hexagonal Tl2Sb (#189) (NM calculation) was studied in r²SCAN, where its crystal density equals 9.21 g/cm3, its cohesive energy of the solid equals 2.24 eV atom⁻¹ and its density of states at the Fermi level equals 0.315 per eV per atom.

orthorhombic MgCl2 (#62) was studied in LDA, where its absorption length at 30.4 nm (TDDFT) equals 351.8 nm, its absorption length at 58.4 nm (TDDFT) equals 12.2 nm, its R(58.4 nm) from TDDFT equals 9.3 % and its absorption length ratio L_abs(30.4 nm)/L_abs(58.4 nm) equals 28.9.

Mn2O3 (R-3) was studied in r²SCAN, where its Γ-point spin-phonon shift equals 58 cm⁻¹ and its min ω_opt(Γ) over both magnetic orders equals 161 cm⁻¹.

Within r²SCAN+rVV10, triclinic TaWO7Cl (#2) is found to have a crystal density of 6.05 g/cm3, a decomposition energy (negative if stable) of 115 meV per atom and a cohesive energy of the solid of 5.74 eV atom⁻¹.

CsHI2 (I4/mcm) was studied in DD-r²SCANH with spin-orbit coupling, where its calculated band gap E_g equals 5.56 eV.

monoclinic SnBa2CsS4Cl (#14) was studied in r²SCAN+rVV10, where its volume equals 30.7 A^3/atom. In the lab, SnBa2CsS4Cl (P21/c) shows a volume of 30.44 Å³/atom (153 K, diffraction).

Within HSE, orthorhombic TaCs3Se4 (#62) is found to have a calculated minimum direct energy gap of 3.31 eV.

trigonal NbHg3F6 (#162) was studied in r²SCAN, where its transparency bandwidth above the lowest plasmon energy equals 2.28 eV, its hyperbolic bandwidth equals 3.24 eV, its C*_ab equals 4, its perceptual lightness L* equals 85, its red–green coordinate a* equals -1 and its b* component in CIE L*a*b* color space equals 4.

Within r²SCAN, monoclinic Ba2TeO5 (#15) is found to have a crystal density of 6.27 g/cm3, a decomposition energy (negative if stable) of 38 meV per atom and a cohesive energy of the solid of 4.83 eV atom⁻¹.

Within r²SCAN+rVV10, monoclinic YCCl (#12) is found to have a transparency bandwidth above the lowest plasmon energy of 0.66 eV, a hyperbolic bandwidth of 0.93 eV, a C*_ab of 5, a perceptual lightness L* of 53, a red–green coordinate a* of -3 and a b* component in CIE L*a*b* color space of -4.

Within r²SCAN+rVV10, orthorhombic CuTe2 (#58) is found to have a volume of 24.6 A^3/atom.

NaNbN2 (Pna21) was studied in r²SCAN+rVV10, where its magnetic moment equals 0.00 μB/atom.

tetragonal RhNa2H5 (#123) was studied in r²SCAN, where its formation energy per atom equals -0.34 eV atom⁻¹.

monoclinic SnGaIn3 (#11) (wavelength: 633, thickness: 10) was studied in r²SCAN, for the best-conducting or the mean polarisation, where its lowest plasmon energy for the most conductive or the average polarisation equals 12.15 eV.

Within GGA-PBEsol, cubic PdLi2Si (#216) is found to have an ω_log of 19.4 meV, a clean-limit London penetration depth of 31 nm, a ξ_clean of 1438 nm and a product λ⟨ω²⟩ of EPC constant and mean square phonon frequency of 330 meV².

Within r²SCAN+rVV10, CuAu-type BiLi is found to have a formation energy per atom of -0.41 eV atom⁻¹.

tetragonal KZnSO4Cl (#85) was studied in GGA-PBEsol, where its formation energy per atom equals -1.65 eV atom⁻¹.

trigonal K2GeF6 was studied in r²SCAN+rVV10, where its crystal density equals 3.61 g/cm3, its decomposition energy (negative if stable) equals -72 meV per atom and its cohesive energy of the solid equals 4.30 eV atom⁻¹. As measured, it has a density of 3.32 g/cm³.

Within r²SCAN, orthorhombic Pd2V (#71) is found to have a volume of 14.4 A^3/atom. In the lab, it shows a volume of 14.18 Å³/atom (diffraction).

Within r²SCAN+D4, trigonal GaGe3HTe4 (#156) is found to have a volume of 27.0 A^3/atom.

Within r²SCAN, K3LiAu2P2 (C2/m) is found to have a high-frequency dielectric constant of 6.62.

Ba7Be2O6Te3 (R-3m) was studied in r²SCAN with independent particles and HSE06's gap, at long wavelengths, where its IPA birefringence Δn(0) in the static limit equals 0.031 and its zero-frequency IPA refractive index n(0) equals 2.06.

Within r²SCAN, tetragonal Pt4CaSi4 (#97) is found to have a wavenumber of the softest optical phonon of 35 cm⁻¹, a highest Γ-point phonon frequency without LO–TO splitting of 447 cm⁻¹ and a Ca Einstein frequency (other atoms held fixed) of 106 cm⁻¹.

Within r²SCAN, tetragonal PdAg2Cl4 (#123) is found to have a calculated band gap E_g of 0.90 eV.